GGA-PBEsol predicts that the neutral O interstitial (O_i) in Ca5Mg in P4/mmm (periodic cell with 24 atoms) has a density of states within about 0.4 eV of the Fermi energy of 1.072 states/eV per atom. vdW-DF gives the (110) surface of Sc3RhCo2 in P4/mmm (8.8 Å film) a net magnetic moment μ of 0.1 μ_B/atom. HSE predicts that Zn2PN3 in Cmc21 has a volume per atom of 10 Å3/atom. DFT-LDA gives Zr3GaO(100) in Cmcm (6.9 Å thin film) (remark: doubtful: it includes the strain energy of another functional's geometry) a surface energy γ of 2.1 J m-2. HSE gives As substituting for Sb in GaAlSb2 in C222 (1 in 16) (remark: doubtful: it includes the strain energy of another functional's geometry) a substitution energy E_sub of -0.1 eV. TM gives As incorporated on the Ge sublattice (AsGe) (site 3 of 5) in SnGe5Si8 in Imm2 (1/10 substitution) (remark: doubtful: it includes the strain energy of another functional's geometry) a substitution energy E_sub of 0.5 eV. PBEsol+D3(BJ) gives zinc-blende aluminium arsenide(110) in F-43m (8.0 Å thin film) an IP of 5.4 eV. Experimentally, AlAs (F-43m) has an ionisation energy of 6 eV. r²SCAN gives O incorporated on the Br sublattice (OBr) in rock-salt silver monobromide (1/16 substitution) a calculated max. energy gap near E_F of 0.854 eV and a calculated ε(lowest unoccupied) − ε(highest occupied) of 0.000 eV. As measured, undoped AgBr (Fm-3m) has a band gap of 2.5 eV (powder, UV-vis diffuse reflectance).